Formula; Space group; System; Theory; Result; lab value
Cs2V2HF5; Ama2; transition: Néel; r2SCAN+U fit to orders, Monte Carlo; T_N from exchange constants fitted to spin-configuration energies 84 K; -
BeGeO4Pb; #8; -; DFT-r2SCAN; "crystallographic density Dx 6.19 g/cm^3; decomposition energy ΔEd (compound minus competing phases) 19 meV/atom; cohesive energy Ec 5.13 eV per atom"; -
GaTc2V; #225; -; DFT-r2SCAN; bulk modulus B0 250 GPa; -
C5Mo2ReW2; #5; spin polarization neglected; DFT-PBE; computed band-gap energy 0.0 eV; -
AgCl4Cs3; #115; -; r2SCAN+rVV10; net magnetic moment μ 0.0 μB/atom; -
Ti6O11; Imm2; -; r2SCAN+U; E_f -3.2 eV per atom; Ti6O11 (P-1): formation enthalpy -5248.1 kJ/mol (298 K)
SbSeI; I41md; -; DFT-HSE06; computed band-gap energy 1.8 eV; SbSeI (Pnma): band gap 1.66 eV (indirect)
RbPbLuF6; P-6; -; DFT-r2SCAN; E_f -3.5 eV per atom; -
NaHf2N3; Cmc21; -; DFT-r2SCAN; atomic volume 16 Å³/atom; -
BaClInO2; #187; -; r2SCANh; computed band-gap energy 3.2 eV; -
CrVTeBr3; Ima2; -; r2SCAN+U+rVV10; net magnetic moment μ 1.0 μB/atom; -
AsPtY; #216; -; DFT-r2SCAN; bulk modulus B0 111 GPa; -
Na3Sc3Se10Zr2; #12; start: r²SCAN; G0W0@r2SCAN; "lowest direct Eg^QP (G0W0 from r2SCAN) 1.66 eV; Eg,dir − Eg (G0W0 on r2SCAN) 0.06 eV"; -
MgMn4O8; Imm2; -; r2SCAN+U; "crystallographic density Dx 4.30 g/cm^3; decomposition energy ΔEd (compound minus competing phases) 60 meV/atom"; -
LaNiSn2; #63; -; DFT-r2SCAN; atomic volume 24 Å³/atom; -
Cs2F6Ti; #164; -; AFQMC on the volume (against r2SCAN+rVV10); AFQMC volume correction 0.6 %; -
CuLuSrTe3; #63; -; r2SCAN+rVV10; "crystallographic density Dx 6.87 g/cm^3; decomposition energy ΔEd (compound minus competing phases) -15 meV/atom; cohesive energy Ec 4.39 eV per atom"; -
HNaSe2V2; #12; -; DFT-HSE06; net magnetic moment μ 0.0 μB/atom; -
BiSeI; Pnma; -; HSEsol; E_f -0.5 eV per atom; formation enthalpy -27.2 kcal/mol, or -0.393 eV/atom (vapour pressure measurement)
α-ClNZr; -; -; rev-vdW-DF2; "crystallographic density Dx 3.93 g/cm^3; decomposition energy ΔEd (compound minus competing phases) 56 meV/atom"; -
K2MgNiF6; P4/mmm; -; r2SCAN+rVV10; net magnetic moment μ 0.0 μB/atom; -
Be3La2N8Si3; #143; -; DFT-PBE; E_f -1.2 eV per atom; -
La2Nb2N5Cl; Imm2; -; r2SCANh; computed band-gap energy 1.9 eV; -
IrLaO6Sc; #12; -; DFT-r2SCAN; "highest magnetic moment on any atom 0.99 μB; magnetization 0.00 T; energy gain of the FM state over the most stable alternative spin configuration -73 meV per magnetic atom"; -
B2NbO6Rb; #31; -; DFT-HSE06; E_f -2.6 eV per atom; -
AsBa2; #62; -; r2SCAN+rVV10; atomic volume 36 Å³/atom; AsBa2 (I4/mmm): volume 38.07 Å³/atom (diffraction)
BGa2Ni6; #225; -; DFT-PBE; atomic volume 11 Å³/atom; -
HgTe; #15; -; DFT-HSE06; computed direct band gap 1.43 eV; HgTe (F-43m): band gap 0 eV (a semimetal, at an unstated temperature)
CsCd4As3; P4/mmm; -; r2SCAN+rVV10; E_f -0.4 eV per atom; -
DySCl; R-3m; -; DFT-PBE; atomic volume 29 Å³/atom; -
F4IKO; #1; -; DD-r2SCANH with spin-orbit coupling; computed band-gap energy 9.5 eV; -
CsScSe2; #194; -; r2SCANh; "computed direct band gap 3.07 eV; crystallographic density Dx 4.79 g/cm^3"; -